Task: estimate the DFT-r2SCAN result for Ga1 Mg6 Pd2 (space group Immm, orthorhombic).
Answer: free-carrier plasma frequency 4.45 eV, Fermi velocity v_F (rms) 6.67 ×10⁵ m/s, electrical resistivity times electron MFP 17.9 ×10⁻¹⁶ Ω m², lowest plasma frequency ω_p 4.18 eV, highest plasma frequency ω_p in any direction 4.65 eV and best-axis ρλ 15.9 ×10⁻¹⁶ Ω m²

Q: What does r2SCAN+rVV10 give for Ag5 Br2 Cl4 Li1 (space group Amm2, orthorhombic)?
A: The E_form is -0.78 eV per atom.

Q: What does DFT-r2SCAN give for CaPdGe2 (space group Cmcm)?
A: The calculated band gap is 0.00 eV.

Task: estimate the DFT-r2SCAN result for BaReH9 (space group P63/mmc).
Answer: average Bader volume of Ba 26.0 Å³, average Bader volume of Re 13.5 Å³ and average Bader volume of H 8.2 Å³

Task: estimate the r2SCAN+rVV10 result for K1 Te5 Tl1 (space group Cm, monoclinic).
Answer: average Bader volume of K 22.2 Å³, average Bader volume of Tl 32.8 Å³ and average Bader volume of Te 39.1 Å³

Q: What does r2SCAN+rVV10 give for recoil-free γ-ray resonance absorption by antimony-121 in Ag1 Ca2 Sb1 (space group Fm-3m, cubic)?
A: The Sb Mössbauer shift δ (w.r.t. InSb) is 0.74 mm/s and the eQV_zz(Sb) is 0.00 mm/s.

Task: estimate the DFT-r2SCAN result for Ir1 P2 Ru1 Y1 (space group I-4m2, tetragonal).
Answer: calculated SOC-corrected band gap 0.00 eV

Task: estimate the DFT-r2SCAN result for MgGeF6 (space group R-3).
Answer: compression modulus 31 GPa

Task: estimate the DFT-HSE06 result for C16H15N5O (space group P-1).
Answer: calculated min. direct gap 3.65 eV and calculated SOC-corrected band gap 3.62 eV

Q: What does r2SCAN+rVV10 shifted to the HSE06 gap give for Br6 Ge1 Na2 Zn1 (space group R3, rhombohedral)?
A: The E_onset (direct absorption, α = 1/μm) is 4.23 eV, the calculated absorption onset relative to the band gap is 0.10 eV, the E_onset (direct absorption, α = 10/μm) is 4.48 eV, the direct absorption coefficient at 589 nm is 0.00 per μm and the theoretical maximum power conversion efficiency of a 0.5 μm thick solar cell from direct absorption is 0.0 %.

Q: What does r2SCAN+U give for Co1 O6 Pb1 Pt1 (space group P-31c, trigonal)?
A: The density of states at the Fermi level with spin-orbit coupling is 0.53 per eV per atom.

Task: estimate the DFT-r2SCAN result for Co5 Hf4 Sc1 (space group P4/mmm, tetragonal).
Answer: ρλ product along the least favorable axis 19.6 ×10⁻¹⁶ Ω m² and transport spin polarization P_t 73 %

Q: What does DFT-r2SCAN give for Ag1 Au2 La4 Pt1 (space group R-3m, rhombohedral)?
A: The average Bader volume of La is 22.7 Å³, the average Bader volume of Pt is 31.2 Å³, the average Bader volume of Ag is 27.5 Å³ and the average Bader volume of Au is 30.9 Å³.

Q: What does DFT-r2SCAN give for Al2 Cu1 O4 (space group Fd-3m, cubic)?
A: The partial DOS of Cu 3d states at E_F per eV and Cu atom is 0.28, the partial DOS of Al 3p states at E_F per eV and Al atom is 0.001 and the partial DOS of O 2p states at E_F per eV and O atom is 0.046.

Task: estimate the DFT-r2SCAN result for Cu1 Ga8 Zn2 (space group P4/mmm, tetragonal).
Answer: E_form 0.09 eV per atom

Q: What does r2SCAN+rVV10 give for Bi1 Cd1 I1 Sr1 (space group R-3m, rhombohedral)?
A: The valence-band separation E_v1 − E_v2 is 0.00 eV.

Task: estimate the DFT-r2SCAN result for Ca3 La1 Tl4 (space group R-3m, rhombohedral).
Answer: lightness in the CIE L*a*b* color space 82, CIE 1976 a* coordinate 3, colour coordinate b* 1 and metric chroma C*_ab 3

Task: estimate the DFT-r2SCAN result for CeThPu2N4 (space group P2/m).
Answer: magnetic moment 0.00 Bohr magnetons per atom

Q: What does DFT-r2SCAN give for Cr6 Dy1 Ge6 (space group Amm2, orthorhombic)?
A: The stiffness coefficient c11 is 263 GPa, the stiffness coefficient c12 is 46.2 GPa, the stiffness coefficient c13 is 52.1 GPa, the stiffness coefficient c22 is 152 GPa, the stiffness coefficient c23 is 12.6 GPa and the stiffness coefficient c33 is 158 GPa.

Task: estimate the DFT-r2SCAN result for Cu2 Gd3 Ge4 (space group C2/m, monoclinic).
Answer: magnetic moment 2.42 Bohr magnetons per atom

Q: What does r2SCAN shifted to the HSE06 gap give for Ca1 Li2 Se4 Si1 (space group I-42m, tetragonal)?
A: The long-wavelength limit of the optical refractive index n_∞ is 2.30, the ion-clamped dielectric constant is 5.31, the index of refraction n for 589 nm light is 2.42, the long-wavelength birefringence is 0.027, the Δn at 589 nm is 0.033 and the E_onset (direct absorption, α = 1/μm) is 3.86 eV.

Q: What does DFT-r2SCAN give for La5MgIr3O16 (space group P-1)?
A: The linear pressure coefficient of E_g is -4.6 meV/GPa, the calculated volumetric deformation potential of the energy gap is 0.69 eV, the calculated direct-gap volume deformation potential a_V is -0.29 eV, the d ln M/d ln V is 0.29 and the incompressibility K is 151 GPa.

Task: estimate the r2SCAN+rVV10 result for C6H8N2NiO4S (space group Cmcm, orthorhombic).
Answer: conduction-band density-of-states effective mass 24 m₀, N_c at 300 K 3e+21 cm⁻³, energy separation to the next conduction band of the same spin 0.00 eV, m_h* 4.5 m₀, density of states effective mass of holes 5.0 m₀ and N_V (300 K) 2.8e+20 cm⁻³

Q: What does r2SCAN+rVV10 give for 1T-ZrS2 (space group P-3m1)?
A: The compression modulus is 38 GPa.
Measurements on ZrS2 (P-3m1) find a bulk modulus of 32.7 GPa (powder, synchrotron XRD without pressure medium).